DFT results

* La6BiSe5 in C2/m, (010) surface, 13.0 Å film: DFT (LDA) theoretical bandgap 0.00 eV
* YMn4Si2 in Cmmm: DFT-HSE06 theoretical bandgap 0.00 eV
* La2Cu4As2P in C2221: optPBE-vdW theoretical bandgap 0.00 eV
* K2AlF6, slab model of the (10-10) surface, about 10 Å thick (on the ordered crystal's own axes): HSE12 theoretical bandgap 0.00 eV
* InGa3Se3S in Pm: evGW0@r2SCAN theoretical bandgap 2.02 eV
* MgLaZnIn in F-43m, (110) surface, 7.7 Å film: HSEsol theoretical bandgap 0.00 eV
* ScBiO4(001) in P2/c, 8.0 Å film: HISS theoretical bandgap 2.85 eV
* CuMoO4-III: HSEsol (remark: not the ground state) theoretical bandgap 2.46 eV
* NaSnBr3 in Cmc21, 2D sheet, 2 layers: HISS theoretical bandgap 3.28 eV
* Bi2Sb4SeTe8 in Cm, 2D sheet, 1 layer: HSE06+D3 theoretical bandgap 1.14 eV
* NbNiGe in I4/mmm: DFT-HSE06 theoretical bandgap 0.00 eV
* Fe5PtPd3Ni(110) in P4mm, 3.7 Å film: DFT-r2SCAN theoretical bandgap 0.00 eV
* V3Cu(010) in Cmmm, 5.8 Å film: HISS theoretical bandgap 0.00 eV
* Cs2CaI4(100) in I4/mmm, 15.1 Å film: DFT-r2SCAN theoretical bandgap 4.17 eV
* Fe4CoGa(101) in P4/mmm, 10.8 Å film: DFT-HSE06 theoretical bandgap 0.00 eV
* Sc4Pd2AuGa in R-3m: r2SCAN+SOC theoretical bandgap 0.00 eV
* VPd2NiGe2 in P-4m2, (001) surface, 6.6 Å film: DFT-HSE06 theoretical bandgap 0.00 eV
* perovskite NdScO3: DFT-HSE06 theoretical bandgap 5.43 eV; vs measured: NdScO3 (Pnma): band gap = 5.52 eV (film, ellipsometry)
* Bi4SO3Te2 in C222: PBEsol+D3(BJ) theoretical bandgap 0.00 eV
* Fe2AlSi(110) in P4/mmm, 7.9 Å film: DFT-r2SCAN theoretical bandgap 0.00 eV
* HfZr3Pt4Pd8 in I4/mmm: DFT-r2SCAN theoretical bandgap 0.00 eV
* IrPdCuGa in F-43m: HISS theoretical bandgap 0.00 eV
* NiSnBi, slab model of the (11-20) surface, about 8 Å thick (on the ordered crystal's own axes), with In for the outermost Sn: HISS theoretical bandgap 0.00 eV
* WIrRhAl in I4/mmm: MS-PBEl theoretical bandgap 0.00 eV